DFT results

Compound & Space group & System & Theory & Remark & Result & experiment \\
\hline
BaSrZr$_{2}$O$_{6}$ & Pmm2, orthorhombic & ε$_{biax}$ = -1.5% in the (001) plane & MACE-MPA-0 (machine-learned potential) & - & average volume per atom 14.9 Å^3/atom & - \\
SrSc2TiO6 & Imm2 & on the lattice of BaSc2TiO6 & DFT-PBEsol & - & lowest optical-branch frequency at the BZ center (negative for an imaginary mode) 111.9 cm⁻¹; average high-frequency dielectric constant 4.842; zero-frequency electronic refractive index (directional average) 2.200 & - \\
Gd$_{6}$Pt$_{13}$Al$_{4}$ & Im-3m, cubic & - & PBE+U & - & net magnetization 1.87 Bohr magnetons per atom & - \\
SnPt$_{2}$S$_{6}$ & P-31m, trigonal & +2% biaxial strain in (0001), no Poisson relaxation & rev-vdW-DF2 & - & calculated lowest direct bandgap 0.991 eV & - \\
ordered AlSe$_{0.625}$S$_{0.375}$ & P3m1, trigonal & - & PBE+D3(BJ) & - & electron effective mass 0.79 m_e & - \\
InGa$_{2}$AlO$_{6}$ & R3, rhombohedral & - & SevenNet-0 (machine-learned potential) & - & average volume per atom 10.4 Å^3/atom & - \\
B1 lithium fluoride & - & +1.6% [001] uniaxial strain, lateral dimensions fixed & GW (G0W0 from LDA) & - & calculated VBM–CBM gap 13.88 eV & unstrained LiF (NaCl structure, Fm-3m): band gap = 13.6 eV \\
Nb$_{3}$Co$_{3}$B & Fd-3m, cubic & - & DFT-PBE & - & maximum spin magnetic moment on a single atom 1.030 Bohr magnetons & - \\
calcium fluoride & Pnma, orthorhombic & - & GW (G0W0 from PBE) & - & calculated VBM–CBM gap 11.09 eV & CaF2 (Fm-3m): band gap = 12.6 eV \\
TaAl$_{2}$ & Fm-3m, cubic & - & DFT-PBEsol & - & near-Fermi-level density of states (DOS, window half-width ≈ 0.2 eV) 1.060 states/eV per atom; mean magnitude of the group velocity on the Fermi surface 3.674 10⁵ m/s & - \\
A15 Nb$_{3}$Sb & - & ε$_{biax}$ = -1% in the (111) plane & PET-OMat-S (machine-learned potential) & - & strain energy 2.583 meV per atom; ⟨σ$_{∥}$⟩ (tension positive) -2.216 GPa & - \\
TeSe$_{3}$ & P4/mmm, tetragonal & +1.6% [001] uniaxial strain, lateral dimensions fixed & DFT (r2SCAN) & - & lowest optical-branch frequency at the BZ center (negative for an imaginary mode) 62.65 cm⁻¹ & - \\
AgIn & P4/mmm, tetragonal & ε$_{biax}$ = -1% in the (100) plane & DFT-PBE & - & average volume per atom 21.2 Å^3/atom & - \\
LaAl$_{2}$B & P6$_{2}$22, hexagonal & +2% [11-20] uniaxial strain, lateral dimensions fixed & DFT-PBEsol & - & near-Fermi-level density of states (DOS, window half-width ≈ 0.4 eV) 0.489 states/eV per atom & - \\
cubic boron arsenide & - & - & GFN1-xTB (tight binding) & - & calculated VBM–CBM gap 1.25 eV & band gap = 1.82 eV (zincblende) \\
Ni$_{3}$Cu$_{5}$ & P2/m, monoclinic & - & SevenNet-0 (machine-learned potential) & - & lowest optical-branch frequency at the BZ center (negative for an imaginary mode) 64.34 cm⁻¹ & - \\
LiBr$_{2}$F & P4/mmm, tetragonal & - & revTPSS & doubtful; without LO-TO splitting & top zone-centre optical mode 287 cm⁻¹ & - \\
Cu$_{3}$In$_{2}$AlO$_{6}$ & P-3m1, trigonal & ε$_{biax}$ = -1% in the (10-10) plane & DFT-PBEsol & - & unit-cell parameter c 17.16 Å; density 6.110 g/cm3; mean NN distance 1.888 Å; smallest first-neighbour distance of oxygen 1.818 Å; maximum first-shell bond length around oxygen 2.043 Å; (10-10) out-of-plane strain 1.117 % & - \\
Pb2ZnS2Te & I4mm & at 4.5 GPa & DFT-PBE & - & lattice parameter a 3.952 Å; unit-cell parameter c 20.30 Å; density 7.035 g/cm3; mean NN distance 2.677 Å; smallest first-neighbour distance of sulfur 2.290 Å; maximum first-shell bond length around sulfur 2.934 Å & - \\
Sr$_{2}$CaO$_{3}$ & P-3m1, trigonal & - & DFT-PBE & - & Debye temperature from elastic constants 473.7 K & - \\
WMoS2Se2 & P-6m2 & - & GFN1-xTB (tight binding) & doubtful: it relaxed to a cell whose proportions differ from the given one's by over 8% & bulk modulus K 55 GPa & - \\
ZrAg$_{5}$ & F-43m, cubic & - & EAM (force field) & - & lowest optical-branch frequency at the BZ center (negative for an imaginary mode) -31.82 cm⁻¹ & - \\
beta-silicon nitride & P6$_{3}$/m, hexagonal & - & PBEsol+D3(BJ) & - & calculated VBM–CBM gap 4.11 eV & Si3N4 (amorphous): band gap = 5.0 eV (stoichiometric) \\
rock-salt silver chloride & - & +0.8% strain applied along the [001] axis & MACE-MPA-0 (machine-learned potential) & - & strain energy 0.043 meV per atom; σ$_{uniaxial}$ (tensile > 0) 0.076 GPa & - \\
FeAl$_{2}$F$_{9}$ & P-3m1, trigonal & - & PBE+U & - & average volume per atom 12.9 Å^3/atom & - \\
SnSSe & Pc & - & PBE+D3 & doubtful: it relaxed to a cell whose proportions differ from the given one's by over 8% & E$_{form}$ -0.31 eV/atom & - \\
chromium nitride & I4/mmm, tetragonal & - & DFT-PBE & - & bulk modulus K 246 GPa & CrN (Pnma): bulk modulus = 243 GPa (zero-pressure modulus from compression) \\
InSb3S6 & R3m & - & vdW-DF-C09 & - & electron effective mass 0.22 m_e & - \\
In2Ga2SeTe3 & Fmm2 & +5.4% shear strain between [010] and [100] & DFT-PBE & - & strain energy 3.730 meV per atom; tangential stress 0.748 GPa & - \\
TlMnFeF$_{6}$ & C2/c, monoclinic & - & PBE+U & - & lattice parameter a 10.67 Å; length of lattice vector b 10.76 Å; unit-cell parameter c 7.514 Å; β (conventional cell) 134.6 degrees & - \\
ferrous chloride & C2/m, monoclinic & - & rev-vdW-DF2 & not the ground state; doubtful & near-Fermi-level density of states (DOS, window half-width ≈ 0.4 eV) 0.933 states/eV per atom & - \\
BiTaSe$_{4}$ & Cmmm, orthorhombic & - & PBEsol+D3(BJ)-ATM+SOC & - & near-Fermi-level density of states (DOS, window half-width ≈ 0.2 eV) 0.246 states/eV per atom & - \\